Simulation summary

- NiZrSi2 (Pmn2_1, No. 31), under biaxial strain of -0.8% in the (001) plane: PBE+rVV10L calculated band gap E_g 0.00 eV
- defect chalcopyrite In2ZnTe4, under biaxial strain of +0.5% in the (001) plane: LDA a-axis length 6.070 Å, c-axis lattice parameter 12.11 Å, calculated density 5.995 g/cm3, average nearest-neighbor distance 2.673 Å, shortest Zn–X distance (X in the first shell) 2.626 Å, distance from Zn to its farthest first-shell neighbor 2.626 Å [measured: unstrained In2ZnTe4 (defect chalcopyrite, I-4): a = 6.122, c = 12.24 Å (298 K), density 5.83 g/cm³]
- Al2NP (P3m1, No. 156), under biaxial strain of -0.5% in the (0001) plane: PBEsol lattice strain perpendicular to the (0001) planes 0.273 %
- InGaTe2 (R3m): PBE+D3 (remark: without LO-TO splitting) top zone-centre optical mode 256 cm^-1
- BaGeCO (P3m1, No. 156): LAK reciprocal of the direction-averaged inverse hole effective mass 2.364 m_0
- MgZn5O6 (P-4m2), -1.5% uniaxial strain along [100]: rigid-ion Morse (force field) E_strain 0.845 meV atom⁻¹, uniaxial stress (tension positive) -1.579 GPa
- NbHfO4 (P2_12_12, No. 18): r2SCAN electronic DOS in a window of about ±0.4 eV centered on the Fermi energy 0.486 states/eV per atom
- BiPbLi (F-43m, No. 216): revPBE lowest Γ-point phonon frequency excluding acoustic modes (imaginary reported as negative) 81.13 cm^-1
- Sn2YKO6 (Amm2, No. 38), initial space group Amm2: PBEsol volume per atom 13.2 A^3/atom
- TiCo6SiGe5 (P6mm, No. 183), ε = +1.5% along [0001], all other strain components zero: r2SCAN magnetization M 0.51 μB per atom
- Si3Ge5 (Pmm2), -1.5% biaxial strain in the (100) plane: Tersoff (force field) (remark: without LO-TO splitting) top zone-centre optical mode 518 cm^-1
- Pt2TiLa (Fm-3m, No. 225): PBE (remark: not the ground state) volume per atom 20.6 A^3/atom
- WTiNb2O8 (Cm, No. 8), P = 3 GPa: r2SCAN (remark: doubtful: the cells may differ in a second way, such as a distortion that only some of them made, so their differences needn't come from the stated change) electronic DOS in a window of about ±0.4 eV centered on the Fermi energy 0.302 states/eV per atom
- Fe2BiTiO6 (R3, No. 146), uniaxial strain ∥ [11-20]: -2.25%: PBE (remark: doubtful: the cells may differ in a second way, such as a distortion that only some of them made, so their differences needn't come from the stated change) c-axis lattice parameter 14.54 Å, calculated density 6.555 g/cm3, average nearest-neighbor distance 1.977 Å, shortest O–X distance (X in the first shell) 1.896 Å, distance from O to its farthest first-shell neighbor 2.301 Å, avg. transverse strain ε_T 1.045 %
- NiNaO2 (Cmcm, No. 63), AFM stacking of FM (001) layers: LDA magnetization M 0.00 μB per atom
- brownmillerite In2Ba2O5, uniaxial strain ∥ [100]: -2%: HSE06@PBE calculated E_g (direct) 2.369 eV [measured: In2Ba2O5 (Ima2): optical gap 2.94 eV (at an unstated temperature, by diffuse reflectance spectroscopy, on a polycrystal)]
- ordered CdSe0.8Te0.2 (I-4m2, No. 119): PET-OMAD-S (machine-learned potential) formation energy per atom -0.52 eV/atom
- TiRuO3 (R3c), at 10 GPa: PBE calculated band gap E_g 0.40 eV
- Mo, under biaxial strain of -0.75% in the (001) plane: optB88-vdW electronic DOS in a window of about ±0.2 eV centered on the Fermi energy 0.637 states/eV per atom, average Fermi velocity 8.050 10⁵ m/s
- Zn3CaO4 (P3m1, No. 156): PBEsol (remark: doubtful) one-third of the trace of the high-frequency dielectric tensor 4.616, orientationally averaged refractive index in the long-wavelength limit 2.148
- Al3N2As (P3m1): SevenNet-0 (machine-learned potential) K_0 121 GPa
- Sn2AsBr (Amm2, No. 38), ε = +3% along [100], all other strain components zero: rev-vdW-DF2 average nearest-neighbor distance 2.851 Å, shortest As–X distance (X in the first shell) 2.631 Å, distance from As to its farthest first-shell neighbor 2.631 Å
- LaB6 (Pm-3m): r2SCAN lowest Γ-point phonon frequency excluding acoustic modes (imaginary reported as negative) 190.9 cm^-1
- GaBiSe2Te (Cm, No. 8): optB88-vdW volume per atom 31.3 A^3/atom